Computed values

- Al2RhNi (P4/mmm): r²SCAN cell volume per atom 13 Å3/atom
- Os (P63/mmc): optB86b-vdW cell volume per atom 14 Å3/atom; vs observed: volume 13.98 Å³/atom (diffraction)
- VWCS (R3m): GGA-PBEsol E_f -0.4 eV atom⁻¹
- Ru4YLaSi4 (Cmmm): GGA-PBEsol E_f -0.9 eV atom⁻¹
- SnPb2S3 (I4/mmm): LAK theoretical smallest valence-to-conduction band gap at the same k-point 0.465 eV
- WAs2 (C2/m): PET-OMAD-S (machine-learned potential) cell volume per atom 17 Å3/atom
- MgGeN2 (P3m1): PET-OMAD-S (machine-learned potential) c44 48.57 GPa, polycrystalline Poisson's ratio ν (Hill average) 0.294, longitudinal sound velocity v_l (polycrystalline) 7.176 km/s, shear sound speed (polycrystalline) 3.877 km/s, Θ_D (elastic) 562.9 K
- B1 CaTe: GW (G0W0@PBE) theoretical bandgap 2.8 eV; vs observed: optical gap 4.1 eV
- α-CsCl (Pm-3m): GGA-PBE cell volume per atom 37 Å3/atom; vs observed: volume 34.84 Å³/atom (diffraction)
- wurtzite BeO (P63mc): GGA-PBEsol E_f -2.8 eV atom⁻¹; vs observed: formation enthalpy -599 kJ/mol (298 K)
- Na4IBr3 (Pm-3m): GGA-PBEsol hole conductivity effective mass (directional harmonic mean) 0.881 mₑ, Voigt–Reuss–Hill shear modulus 11.01 GPa, modulus of elasticity (Hill average) 27.89 GPa, highest zone-center phonon frequency of the computed cell 187.4 cm^-1, mixing enthalpy with respect to Fm-3m NaI and Fm-3m NaBr 17.13 meV atom⁻¹, polycrystalline Poisson's ratio ν (Hill average) 0.267
- CuAl (R-3m): PET-OMAD-S (machine-learned potential) lowest zone-center optical phonon frequency (negative if imaginary) 139.3 cm^-1
- fluorite-type SrCl2 (Fm-3m), at 1.5 GPa: PET-OMat-S (machine-learned potential) cell volume per atom 28 Å3/atom; vs observed: SrCl2 (Fm-3m) at ambient pressure: volume 28.23 Å³/atom (diffraction)
- CaF2 (Fm-3m): RPBE cell volume per atom 15 Å3/atom; vs observed: volume 13.50 Å³/atom (100 K, diffraction)
- TiPdSi (P4/nmm): GGA-PBEsol cell volume per atom 15 Å3/atom
- TaWMo (I4mm): GGA-PBEsol resistivity–mean free path product in the basal plane 8.839 10⁻¹⁶ Ω m², (ρλ)_c 10.51 10⁻¹⁶ Ω m²
- VNbCN (P3m1): SevenNet-0 (machine-learned potential) Voigt–Reuss–Hill shear modulus 103.0 GPa, modulus of elasticity (Hill average) 273.9 GPa, c11 402.9 GPa, c12 193.7 GPa, c13 154.8 GPa, c33 619.5 GPa
- ZnMgSe2 (Cm): GGA-PBEsol longitudinal sound velocity v_l (polycrystalline) 4.371 km/s, shear sound speed (polycrystalline) 2.132 km/s, Θ_D (elastic) 246.3 K
- HfSiSe (P4/nmm): LDA cell volume per atom 17 Å3/atom; vs observed: volume 18.27 Å³/atom (diffraction)
- Ti2ZrC3 (P-3m1): GGA-PBEsol density of electronic states g(E) within roughly 0.2 eV on either side of the Fermi level 0.152 states/eV per atom, free-carrier plasma energy averaged over all directions 3.491 eV, ω_p (basal plane) 3.430 eV, bare c-axis plasma frequency ω_p,c 3.609 eV, direction-averaged ρλ 25.00 10⁻¹⁶ Ω m², resistivity–mean free path product in the basal plane 26.36 10⁻¹⁶ Ω m²
- rocksalt SrS (Fm-3m): GW (G0W0@PBE) theoretical smallest valence-to-conduction band gap at the same k-point 4.561 eV; vs observed: smallest direct gap 4.83 eV (NaCl type, single crystal, 2 K, direct gap at X point)
- rock-salt MgS (Fm-3m): PBEsol on HSE06 bands + SOC electron mobility (directional average, 300 K) 138.4 cm² V⁻¹ s⁻¹, electron mobility μ_e in the loading direction at T = 300 K 138.4 cm² V⁻¹ s⁻¹, average μ_e perpendicular to the stress direction at T = 300 K 138.4 cm² V⁻¹ s⁻¹
- Be2C (Fm-3m), -1.6% biaxial strain in the (001) plane: GW (G0W0@PBE) theoretical bandgap 1.9 eV
- ilmenite-type MgGeO3: GLLB-SC hole conductivity effective mass (directional harmonic mean) 2.142 mₑ